Ga2CrTeO8 (space group Cmmm), ε_biax = -1.2% in the (001) plane by r2SCAN meta-GGA (remark: doubtful: two programs disagree under PBEsol) → energy difference ΔE with respect to the unstrained lattice 3.964 meV atom⁻¹
Pb4SnSe2Te3 (space group R3m) by PET-OMAD-S (machine-learned potential) → volume 30.9 A^3/atom
Ba3NbFe2S9 (space group P-3m1) by PET-OMat-S (machine-learned potential) → volume 22.3 A^3/atom
YCd2Ga2 (space group I4/mmm) by WC (remark: doubtful: it includes the strain energy of another functional's geometry) → heat of formation -0.22 eV atom⁻¹
Nb4Fe4Ru4Al3Ga (space group P-43m) by PET-OMat-S (machine-learned potential) → longitudinal wave velocity of the polycrystalline aggregate 6.521 km s⁻¹, vt (polycrystal) 3.566 km s⁻¹, Debye temperature derived from elastic moduli 491.0 K
Hg2STe (space group Pmc2_1), cell parameters taken from Pb2STe by r2SCAN meta-GGA → calculated Eg^dir 0.220 eV
SrNiBr6 (space group R-3) by PET-OMat-S (machine-learned potential) → volume 30.1 A^3/atom
Sr2RuAlO6 (space group Fm-3m), +2% biaxial strain in the (001) plane, other dimensions held by HSE06 hybrid DFT (remark: not the ground state) → calculated band gap 1.85 eV
C10H4N2S2 (space group P-1), ε_biax = +1% in the (010) plane by HSE06+D3 → volume 13.1 A^3/atom [observed: unstrained C10H4N2S2 (P-1): volume 12.78 Å³/atom (173 K, diffraction)]
VSn2 (space group P6222) by DFT (PBEsol) → volume 19.0 A^3/atom [observed: VSn2 (Fddd): volume 20.24 Å³/atom (diffraction)]
MnPdP (space group Pmmn), parallel magnetic moments by r2SCAN meta-GGA → calculated band gap 0.00 eV
Rb2AgCrI6 (space group P-3m1), collinear AFM, moments changing sign from one (0001) plane to the next by DFT (PBEsol) → net magnetic moment μ 0.00 μB/atom